First-principles data

crystal  symmetry  system  functional  remark  result  lab value
ZrTa4C5  C2/m  -  GGA-PBE  -  computed band gap 0.00 eV  -
Hf2Ti3N5  R-3m  +2% biaxial strain in the (0001) plane  RPBE  -  density of states within about 0.2 eV of the Fermi level 0.400 states/eV per atom  -
Hf2ZrTiO8  Pmm2  -  revPBE  -  computed smallest direct gap 2.394 eV  -
hexagonal ordered InGa0.5Al0.5O3  P-6m2, hexagonal  -  SevenNet-l3i5+D3(BJ) (machine-learned potential)  -  shear modulus (Hill average) 77.41 GPa; Young's modulus (Hill average) 202.8 GPa; elastic constant C11 267.4 GPa; elastic constant C12 146.2 GPa; elastic constant C13 123.3 GPa; elastic constant C33 277.4 GPa  -
AlBN2  Cm  -  PET-MAD-S 1.6 (machine-learned potential)  -  volume 8.9 Å³ per atom  -
Zr2InC MAX phase  -  +2% isotropic strain within the (0001) plane  LDA  -  energy relative to the unstrained cell 11.91 meV/atom; mean in-plane stress, positive in tension 5.782 GPa  -
rhombohedral cadmium chloride  R-3m, rhombohedral  -  HSE06@PBE  -  computed smallest direct gap 4.901 eV  band gap 6.4 eV (single crystal, near-normal-incidence reflectance)
chalcopyrite BeSiN2  I-42d  -1.2% uniaxial strain along [001]  GGA-PBE  -  volume 8.4 Å³ per atom  unstrained BeSiN2 (Pna21): volume 8.36 Å³/atom (diffraction)
AsMnSe3  C2/m  -  HSE  -  largest spin moment on one atom 3.619 μB  -
rhombohedral lithium tin molybdenum oxide Li2SnMoO6  R3, rhombohedral  -  GW (G0W0@PBE)  -  computed smallest direct gap 3.594 eV  -
trigonal SnNbSe2Te2  P3m1, trigonal  -  PBE+D3(BJ)  -  density of states within about 0.2 eV of the Fermi level 0.756 states/eV per atom  -
trigonal ordered WSe1.5Te0.5  P3m1, trigonal  under 2 GPa pressure  LDA  -  mean electron effective mass 0.44 electron masses  -
trigonal vanadium disulfide  P-3m1, trigonal  lattice fixed to that of SnS2  PBE+D3(BJ)  -  mean distance to the nearest neighbour 2.457 Å; mean distance from the V site to its 6 nearest neighbours 2.457 Å  -
monoclinic GeSi2O6  C2, monoclinic  -1% isotropic strain within the (001) plane  rigid-ion Morse (force field)  -  energy relative to the unstrained cell 0.646 meV/atom; mean in-plane stress, positive in tension -0.767 GPa  -
cubic ordered In0.25Al0.75As  P-43m, cubic  uniaxially strained by +0.75% along [001]  GGA-PBE  doubtful  static dielectric constant 13.2  -
Ge3SiO8  R-3  -1.2% biaxial strain in the (0001) plane  SevenNet-l3i5 (machine-learned potential)  -  energy relative to the unstrained cell 4.182 meV/atom; mean in-plane stress, positive in tension -6.603 GPa  -
tetragonal Si2GeC  P-4m2, tetragonal  +1.6% strain along the [110] axis, no transverse cell relaxation  LDA  -  density of states within about 0.2 eV of the Fermi level 0.203 states/eV per atom; mean Fermi velocity 4.934 10⁵ m/s; energy relative to the unstrained cell 2.219 meV/atom; uniaxial stress, positive in tension 3.072 GPa  -
rhombohedral HfSi6C7  R3m, rhombohedral  -  GFN1-xTB (tight binding)  -  volume 12.0 Å³ per atom  -
orthorhombic lanthanum bismuth aluminum oxide LaBiAl2O6  Imm2, orthorhombic  -  GW (G0W0@PBE)  -  computed smallest direct gap 4.602 eV  -
ZrSnSe4  C2/m  -  LDA  -  computed band gap 0.00 eV  -
monoclinic H2CdGeO4  Pm, monoclinic  -2% isotropic strain within the (001) plane  GGA-PBEsol  -  longest distance from H to its first shell of neighbours 1.101 Å; strain normal to the (001) plane 1.590 %  -
monoclinic ordered ZrS0.75Se0.75Te0.5  Pm, monoclinic  lattice fixed to that of Mo4S3Se3Te2  PBE+D3(BJ)  -  mean distance to the nearest neighbour 2.568 Å; mean distance from the Zr site to its 6 nearest neighbours 2.655 Å  -
wurtzite zinc telluride  P63mc, hexagonal  -  B3LYP  -  computed smallest direct gap 2.582 eV  ZnTe (P63mc): band gap 2.3 eV (nanostructure, micro-photoluminescence of single nanowires at room temperature)
orthorhombic ordered Sn0.3Si0.7  Imm2, orthorhombic  -  GGA-PBE  -  computed band gap 0.31 eV  -
rhombohedral magnesium lead oxide MgPbO3  R3c, rhombohedral  under 5 GPa pressure  GGA-PBEsol  -  volume 11.7 Å³ per atom  -
tetragonal GdTbP2O8  I-4m2, tetragonal  -  PBE+U  -  lattice constant a 7.026 Å; lattice constant c 6.111 Å  -
tetragonal bismuth ruthenium vanadium oxide Bi2RuVO6  P4/mmm, tetragonal  under 4 GPa pressure  PBEsol+U+D3(BJ)  doubtful  computed band gap 0.00 eV  -
Hg3NF3  Pm-3m  -  PET-MAD-S 1.6 (machine-learned potential)  -  formation energy -0.64 eV per atom  -
1T-SnSe2  P-3m1  at 8 GPa  PET-OMat-S+D3(BJ) (machine-learned potential)  -  lowest optical phonon at the zone centre (negative if imaginary) 159.9 cm⁻¹  -
monoclinic ordered Ge0.3125Si0.6875  Pm, monoclinic  +2% isotropic strain within the (010) plane  GFN1-xTB (tight binding)  -  energy relative to the unstrained cell 8.851 meV/atom; mean in-plane stress, positive in tension 3.030 GPa  -
orthorhombic cesium sodium cobalt oxide Cs2Na3CoO4  Ibam, orthorhombic  -  r²SCAN  -  largest spin moment on one atom 2.880 μB  -
HfTiW2Mo2  Imm2  -1% biaxial strain in the (001) plane  TPSS  -  density of states within about 0.2 eV of the Fermi level 0.481 states/eV per atom  -